Simulation summary

| Formula | Symmetry | Case | experiment | Functional | Remark | Result |
|---|---|---|---|---|---|---|
| C15 Bi2K | - | Y at the K position, 1 of 8 replaced | - | DFT-PBEsol | doubtful: the k-mesh, or the interpolation on it, may be too coarse | DOS near E_F (about ±0.4 eV) 0.416 states/eV per atom |
| AlAs2Ga2Sb(100) surface | Imm2 | 8.3 Å thick | - | RPBE | - | IP 4.56 eV |
| Cu4BrCl3 | P-43m | - | - | GFN1-xTB (tight binding) | - | harmonic mean of the directional hole effective masses 2.302 m_e; G_VRH 12.34 GPa; Hill Young's modulus E_H 34.54 GPa; ω_max(Γ) of the simulation cell 247.7 cm^-1; excess enthalpy over a mechanical mixture of F-43m CuCl and F-43m CuBr -3.304 meV/atom; VRH Poisson's ratio 0.399 |
| L10 InMg | - | - | - | PBE+D3(BJ) | - | DOS near E_F (about ±0.2 eV) 0.406 states/eV per atom; ⟨v_F⟩ 13.00 10⁵ m/s |
| bronze-phase titanium dioxide(001) surface | - | 12.7 Å thick | TiO2 (P42/mnm): ionisation energy 7.36 eV (single crystal, (001) face, photoelectron spectroscopy) | DFT-PBE | - | IP 6.91 eV |
| B2 MnPd | Pm-3m | neutral Pd vacancy defect, cell size N_atoms = 32 | - | DFT-PBE | - | DOS near E_F (about ±0.4 eV) 0.605 states/eV per atom; net magnetic moment of the simulation cell (spin only) 0.001 Bohr magnetons; maximum site-projected spin moment 3.932 Bohr magnetons |
| AlB2Ga2N8Sc3 | C2 | - | - | DFT-PBE | - | mean separation ⟨d⟩ between aluminum and its 4 closest neighbors 1.915 angstrom; mean separation ⟨d⟩ between scandium and its 4 closest neighbors 2.127 angstrom |
| Br3CsZr(10-10) surface | P63/mmc | 6.9 Å thick | - | DFT-PBEsol | - | γ_surf 0.10 J m⁻² |
| InLiO(110) surface | P4/mmm | 10.4 Å thick | - | DFT-PBEsol | doubtful: it includes the strain energy of another functional's geometry | γ_surf 0.46 J m⁻² |
| wurtzite zinc sulphide(11-20) surface | - | 7.7 Å thick | - | DFT-PBE | - | γ_surf 0.36 J m⁻² |
| cadmium(001) surface | I4/mmm | 13.1 Å thick | Cd (P63/mmc): work function 4.04 eV (mean of literature values) | DFT (r2SCAN) | - | work function φ 3.83 eV |
| CGeSi2(11-20) surface | R3m | 6.9 Å thick | - | DFT-PBE | - | work function φ 4.47 eV |
| LiMgSn | F-43m | - | - | AM05 | - | DOS near E_F (about ±0.2 eV) 0.429 states/eV per atom; ⟨v_F⟩ 8.433 10⁵ m/s |
| BaSrTi2O6 | Cm | K substituting for Ba, 1 in 4 | - | DFT-PBEsol | - | substitution energy 4.30 eV |
| GaPt2Sb(100) surface | Pmn21 | 3.8 Å thick | - | DFT-PBE | doubtful: it includes the strain energy of another functional's geometry | γ_surf 0.67 J m⁻² |
| HgMgS4Se2Zn4 | Cm | - | - | PET-OMAD-S (machine-learned potential) | - | formation energy -0.75 eV per atom |
| HfS4Ti | Pc | - | - | DFT (r2SCAN) | - | volume 19.1 A^3/atom |
| CdS2Zn(11-20) surface | R3m | 4.0 Å thick | - | DFT-PBE | - | mean nearest-neighbour distance 2.326 angstrom; geometric slab thickness excluding atomic radii 2.549 angstrom; smallest interatomic separation 2.267 angstrom |
| MoTa | Cmmm | - | - | optB88-vdW | - | DOS near E_F (about ±0.4 eV) 0.715 states/eV per atom |
| tin monoxide | Pmn21 | free-standing 2D crystal, 2L | SnO (P4/nmm): optical gap 4.2 eV (nanostructure, 1 layer, electron energy-loss onset) | HSE06@PBE | - | theoretical bandgap energy 2.82 eV |
| MoTe4W | Pmn21 | free-standing 2D crystal, 3L | - | DFT (LDA) | - | DOS near E_F (about ±0.2 eV) 0.243 states/eV per atom |
| CsKH2F4 | I422 | - | - | PET-MAD-S 1.6 (machine-learned potential) | doubtful: the cell and its end members may not have kept one structure | excess enthalpy over a mechanical mixture of I4/mcm KHF2 and I4/mcm CsHF2 33.35 meV/atom |
| SnGe | R-3m | (0001) surface, 7.1 Å film, hydrogen-capped | - | DFT (r2SCAN) | - | IP 4.73 eV |
| chalcopyrite silver indium selenide(110) surface | I-42d | 6.4 Å thick | - | PBEsol+D3(BJ)-ATM | - | IP 5.58 eV |